rVV10 predicts that C12H8AuN5O3 in C2 (remark: without LO-TO splitting) has a highest zone-center phonon of 3143 cm⁻¹. GGA-PBEsol gives ZrCo5 in F-43m an elastic constant C44 of 88.16 GPa, a largest spin moment on one atom of 1.658 μB, a magnetocrystalline anisotropy (positive for an easy axis) of 0.000 meV/atom, a magnetocrystalline anisotropy per volume (positive for an easy axis) of 0.000 MJ/m³, an orbital moment of the most magnetic element of 0.073 μB and a Poisson's ratio (Hill average) of 0.328. HSE06 hybrid DFT gives WCuNi6 in P4/mmm a formation energy of 0.09 eV per atom. PET-OMAD-S (machine-learned potential) predicts that Rb2SiAsP in Ima2 (remark: without LO-TO splitting) has a highest zone-center phonon of 463 cm⁻¹. GGA-PBEsol predicts that calcite-type indium borate (+2% uniaxial strain along [1-100], other dimensions held) has a hole mass (harmonic mean over directions) of 1.507 m_e, an energy relative to the unstrained cell of 3.550 meV/atom and a uniaxial stress, positive in tension of 5.975 GPa. MACE-MPA-0 (machine-learned potential) predicts that FeNi8Cu2 in C2/m has a bulk modulus of 181 GPa. HLE17 predicts that CuAgCdSiSe2Te2 in Aem2 (remark: doubtful) has a hole mass (harmonic mean over directions) of 0.634 m_e. MS-B86bl predicts that Ir4Bi4TeS3 in R3 has an electron effective mass of 0.38 electron masses. vdW-DF-C09 gives BaLa2ZnS5 in I4/mcm (remark: doubtful: it includes the strain energy of another functional's geometry) a formation energy of -2.16 eV per atom. Measurements on unstrained MgGeO3 (phase not stated) find a refractive index of 1.759 (at 589 nm, greatest principal value). HSE06 hybrid DFT gives post-perovskite magnesium metagermanate in Cmcm (-1% biaxial strain in the (100) plane) an onset of strong absorption (10 per μm) of 6.128 eV, a reflectance at 589 nm of 8.757 %, a refractive index at 589 nm of 1.841, an extinction coefficient at 589 nm of 0.000, a refractive index at 193 nm of 2.081 and an extinction coefficient at 193 nm of 0.185. GGA-PBEsol predicts that Zn2Si2PSb2As in C2 (+3% biaxial strain in the (001) plane) has a volume of 24.3 Å³ per atom. PET-OMat-S (machine-learned potential) predicts that Ta2Hf3CrN6 in C2/m has a volume of 11.2 Å³ per atom. MS2 gives SrZn3Ga in I4mm (+1.5% biaxial strain in the (110) plane) a calculated band gap of 0.00 eV. WC predicts that CoPd2 in Cmcm (spins parallel) has a magnetic moment of 0.89 μB per atom. rev-vdW-DF2 predicts that strontium subnitride in R-3m (on the lattice of Ca2N) (remark: without LO-TO splitting) has a highest zone-center phonon of 435 cm⁻¹. DFT-LDA predicts that stannite Cu2CdSiTe4 in I-42m has a volume of 27.1 Å³ per atom. As measured, MgSiO3 (Pbca) has a volume of 10.39 Å³/atom (diffraction). rigid-ion Morse (force field) gives high-pressure clinoenstatite (magnesium metasilicate) a volume of 11.0 Å³ per atom. rVV10 gives C2H4N2NiSe4 in P2_1/c (remark: without LO-TO splitting) a highest zone-center phonon of 3315 cm⁻¹. GGA-PBEsol predicts that Ag2ClI in P3m1 has a bulk modulus of 34 GPa. r2SCAN meta-GGA predicts that RbIF in I4/mmm (on the lattice of CsIF) has a calculated band gap of 1.84 eV. DFT-LDA gives SnPt2S3Se3 in P3m1 (remark: doubtful: it includes the strain energy of another functional's geometry) a formation energy of -0.43 eV per atom. HSE06 hybrid DFT gives Ti2NbVSi4 in Pmmm a density of states within about 0.2 eV of the Fermi level of 0.328 states/eV per atom. GGA-PBEsol gives Cd2HgZn2Te5 in I-4m2 a hole mass (harmonic mean over directions) of 0.105 m_e, a shear modulus (Hill average) of 16.93 GPa, a Young's modulus (Hill average) of 45.12 GPa, an elastic constant C11 of 71.89 GPa and an elastic constant C12 of 24.53 GPa. Measurements on VN (NaCl type, Fm-3m) find a shear modulus of 142 GPa and a Young's modulus of 357 GPa. optB86b-vdW gives vanadium nitride in I4_1md a shear modulus (Hill average) of 283.0 GPa, a Young's modulus (Hill average) of 668.2 GPa, an elastic constant C11 of 802.1 GPa, an elastic constant C12 of 141.6 GPa, an elastic constant C13 of 145.8 GPa and an elastic constant C33 of 676.4 GPa.